How well do first-principles methods describe CsUNbO6 (P21/c)?

Volume. In the lab it is 18.50 Å³/atom (diffraction). Calculations give 18.35 Å³/atom with r²SCAN+rVV10, 19.04 Å³/atom with r²SCAN+U and 19.03 Å³/atom with r2SCAN.